First-principles data

[PBE] rhombohedral TaTiC2 [R-3m], (0001) biaxial strain, ε = +1.5%: DOS within ~0.2 eV of EF = 0.295 states/eV per atom, mean Fermi velocity ⟨vF⟩ = 6.633 10⁵ m/s
[PBE+D3(BJ)] monoclinic GaAsS2Se2 [P2/m]: average of the 6 shortest interatomic distances from the As site = 2.548 Å
[TPSS] monoclinic SnGe3Si2N8 [Pm], uniaxial strain ∥ [100]: -1.5% (remark: doubtful): directionally averaged hole effective mass (harmonic mean) = 1.596 m_e
[revPBE] tetragonal AgCsO [I4/mmm], input structure in space group I4/m: calculated Eg^dir = 1.589 eV
[PET-OMat-S (machine-learned potential)] layered lithium nickel oxide, (0001) biaxial strain, ε = -0.8%: E_strain = 1.029 meV per atom, average in-plane stress (tensile positive) = -2.398 GPa
[RPBE] CsCl-type lithium auride: DOS within ~0.2 eV of EF = 0.230 states/eV per atom, mean Fermi velocity ⟨vF⟩ = 11.38 10⁵ m/s
[PBEsol] hexagonal bismuth antimonide [P6_3mc]: enthalpy of formation = 0.16 eV/atom
[MACE-MPA-0 (machine-learned potential)] monoclinic Cd3SeTe2 [Cm], uniaxial strain ∥ [001]: +1%: E_strain = 0.219 meV per atom, uniaxial stress (+ tensile, − compressive) = 0.207 GPa
[MACE-MPA-0 (machine-learned potential)] FeSi-type ruthenium monosilicide, (110)-plane biaxial strain: +1.5%, cell clamped out of plane: E_strain = 7.944 meV per atom, average in-plane stress (tensile positive) = 5.968 GPa
[SevenNet-0 (machine-learned potential)] cubic aluminum antimonide, (001) biaxial strain, ε = +3%: volume = 30.9 Å3/atom; vs lab value: unstrained AlSb (F-43m): volume = 28.86 Å³/atom (diffraction)
[PBE] Zr3Se [P6322]: volume = 23.6 Å3/atom
[r2SCAN] BaPbZr2O6 [Pmm2], +1% biaxial strain in the (001) plane: volume = 15.0 Å3/atom
[GFN1-xTB (tight binding)] monoclinic AlGa7P3As5 [Cm], (001) biaxial strain, ε = +1.6%: E_strain = 3.788 meV per atom, average in-plane stress (tensile positive) = 1.626 GPa
[PBE] Mo [Im-3m]: DOS within ~0.2 eV of EF = 0.632 states/eV per atom, mean Fermi velocity ⟨vF⟩ = 7.829 10⁵ m/s, Hill shear modulus = 120.8 GPa, Hill Young's modulus EH = 313.8 GPa, C11 = 465.0 GPa, C12 = 157.8 GPa; vs lab value: shear modulus = 119.64 GPa (polycrystal, 298 K), Young's modulus = 320 GPa (bcc), C11 = 460 GPa (bcc), C12 = 161.6 GPa (298 K, ultrasonic pulse superposition)
[GLLB-SC] tetragonal TiHfSr2O6 [P4/mmm], uniaxial strain ∥ [100]: -1%: effective mass of electrons = 0.91 m_e
[PBEsol] β-nickel diarsenide: lattice parameter a = 4.733 Å, length of lattice vector b = 5.760 Å, cell length c = 3.534 Å, theoretical density = 7.188 g/cm^3, mean nearest-neighbour (NN) spacing = 2.333 Å, min. Ni–1NN distance = 2.333 Å; vs lab value: a = 4.758, b = 5.795, c = 3.545 Å (diffraction, on the paper's own axes), density = 7.1 g/cm³ (rammelsbergite, specific gravity of natural mineral, ±0.1)
[SCAN] monoclinic Pd2Pt2GeSi3 [Pm]: DOS within ~0.2 eV of EF = 0.248 states/eV per atom
[PBE] Mg2SbBr [R-3m]: lowest zone-center optical phonon frequency (negative if imaginary) = -35.01 cm⁻¹
[MACE-MPA-0 (machine-learned potential)] In3Au3GaSb [R3m]: C11 = 63.68 GPa, C12 = 54.22 GPa, C13 = 46.01 GPa, C33 = 44.68 GPa, C44 = 11.25 GPa
[PBEsol] Cd2SO [P4/mmm], -1% biaxial strain in the (110) plane: volume = 16.2 Å3/atom
[revPBE] monoclinic Zn3Cd3SeTe5 [Cm]: effective mass of electrons = 0.08 m_e
[MACE-MPA-0 (machine-learned potential)] rhombohedral SnPbLa2O6 [R-3], +2.4% [11-20] uniaxial strain, lateral dimensions fixed: E_strain = 5.133 meV per atom, uniaxial stress (+ tensile, − compressive) = 4.033 GPa
[PET-OMat-S (machine-learned potential)] trigonal VSiC2 [P3m1]: bulk modulus B0 = 196 GPa
[LDA] BaSrHf2S6 [P-6m2] (remark: doubtful: it includes the strain energy of another functional's geometry): enthalpy of formation = -1.85 eV/atom
[WC] rhombohedral AlYSc3N5 [R3m] (remark: doubtful: it includes the strain energy of another functional's geometry): enthalpy of formation = -2.04 eV/atom
[SevenNet-l3i5 (machine-learned potential)] VWO5 [I4mm]: volume = 17.6 Å3/atom
[PBEsol] SnSe2O6 [Pa-3]: calculated energy gap = 2.85 eV
[r2SCAN] trigonal Ru3Mo2 [P-3m1], at 5 GPa: volume = 14.3 Å3/atom
[SevenNet-0 (machine-learned potential)] spinel copper thiochromite, input structure in space group I41/amd: volume = 17.1 Å3/atom; vs lab value: volume = 16.88 Å³/atom (diffraction)
[MACE-MPA-0 (machine-learned potential)] orthorhombic BST50 [Amm2]: volume = 12.9 Å3/atom
[r²SCAN+rVV10] trigonal PbSiGe2 [P3m1], under +1.2% shear between [11-20] and [1-100]: D(EF) = 0.098 states/eV per atom
[PBE] cubic MoTiPb2O6 [Fm-3m]: theoretical density = 8.510 g/cm^3, mean nearest-neighbour (NN) spacing = 2.162 Å, lattice parameter a = 7.993 Å, average of the 12 shortest interatomic distances from the Pb site = 2.826 Å